DFT results

## monoclinic LaOSe₂V (C2/m, monoclinic)
r2SCAN+rVV10 results
total magnetic moment per atom: 0.00 Bohr magnetons per atom

## orthorhombic Cd₃GaSb₃ (P2₁2₁2₁, orthorhombic)
r2SCAN+rVV10 results
total magnetic moment per atom: 0.00 Bohr magnetons per atom

## Ca2RuO4 (P21/c)
r²SCAN results
remark: the magnetic order is undecided
total magnetic moment per atom: 0.29 Bohr magnetons per atom

## monoclinic Mo₃O₈Sn₂ (Cm, monoclinic)
r2SCAN+rVV10 results
total magnetic moment per atom: 0.00 Bohr magnetons per atom

## hexagonal ReS₆Ta₃ (P6₃/mcm, hexagonal)
r²SCAN results
total magnetic moment per atom: 0.00 Bohr magnetons per atom

## CdCoTe2 (Pmc21)
r2SCAN+rVV10 results
total magnetic moment per atom: 0.00 Bohr magnetons per atom

## tetragonal Be₃Se₄Zn (I4̄2m, tetragonal)
r2SCANh results
total magnetic moment per atom: 0.00 Bohr magnetons per atom

## orthorhombic LiMn₂O₆Te (Pnn2, orthorhombic)
r²SCAN results
total magnetic moment per atom: 0.00 Bohr magnetons per atom

## tetragonal AlCsS₂ (P4₂22, tetragonal)
PBE results
total magnetic moment per atom: 0.00 Bohr magnetons per atom

## γ-F₂Sn
HSE06+D3 results
total magnetic moment per atom: 0.00 Bohr magnetons per atom

## Pu2Pt3Ga (R-3m)
PBE results
total magnetic moment per atom: 1.86 Bohr magnetons per atom

## monoclinic Sc₂Se₃ (C2/m, monoclinic)
r2SCAN+rVV10 results
total magnetic moment per atom: 0.00 Bohr magnetons per atom

## tetragonal Cl₄Tl₂Zn (I4̄2m, tetragonal)
r²SCAN results
total magnetic moment per atom: 0.00 Bohr magnetons per atom

## orthorhombic S₅Sc₂Sr₂ (Cmcm, orthorhombic)
r2SCAN+rVV10 results
total magnetic moment per atom: 0.00 Bohr magnetons per atom

## AgPt3O6 (R-3m)
r²SCAN results
total magnetic moment per atom: 0.00 Bohr magnetons per atom

## orthorhombic O₂Tc (Pbcn, orthorhombic)
r²SCAN results
total magnetic moment per atom: 0.00 Bohr magnetons per atom

## tetragonal Al₂COTi₆ (P4/mnc, tetragonal)
r²SCAN results
total magnetic moment per atom: 0.00 Bohr magnetons per atom

## monoclinic In₂Mg₃Te₆ (C2, monoclinic)
PBE results
total magnetic moment per atom: 0.00 Bohr magnetons per atom

## monoclinic F₂I₂Sn (C2/m, monoclinic)
r2SCAN+rVV10 results
total magnetic moment per atom: 0.00 Bohr magnetons per atom

## NiPdPt2S4 (Cmmm)
r2SCAN+rVV10 results
total magnetic moment per atom: 0.00 Bohr magnetons per atom

## tetragonal BCaNNi (P4/nmm, tetragonal)
r²SCAN results
total magnetic moment per atom: 0.00 Bohr magnetons per atom

## monoclinic Cl₃H₃O₂ (Cm, monoclinic)
rev-vdW-DF2 results
total magnetic moment per atom: 0.00 Bohr magnetons per atom

## orthorhombic BrCaCl (Pmn2₁, orthorhombic)
PBE results
total magnetic moment per atom: 0.00 Bohr magnetons per atom

## tetragonal Ni₂RuV (P4/mmm, tetragonal)
r²SCAN results
total magnetic moment per atom: 0.18 Bohr magnetons per atom

## orthorhombic FFe₂O₅V (Pmn2₁, orthorhombic)
r2SCAN+U results
total magnetic moment per atom: 0.00 Bohr magnetons per atom

## Zr4TcB2As (Amm2)
r²SCAN results
total magnetic moment per atom: 0.00 Bohr magnetons per atom

## Gd2BrCl3 (P-3m1)
r2SCAN+rVV10 results
total magnetic moment per atom: 2.67 Bohr magnetons per atom

## trigonal AsLaNiO₆ (P312, trigonal)
r²SCAN results
total magnetic moment per atom: 0.00 Bohr magnetons per atom

## monoclinic As₂CaMn (P2₁/m, monoclinic)
PBE results
total magnetic moment per atom: 0.00 Bohr magnetons per atom

## hexagonal CoGeMn (P6̄2m, hexagonal)
r²SCAN results
total magnetic moment per atom: 1.56 Bohr magnetons per atom
experiment: CoGeMn (Pnma): saturation moment per atom 1.387 μB (polycrystal, 5 K, SQUID magnetometry)

## L21 MnRh₂Ti
PBE results
total magnetic moment per atom: 1.20 Bohr magnetons per atom

## TiP-type AsZr
r²SCAN results
total magnetic moment per atom: 0.00 Bohr magnetons per atom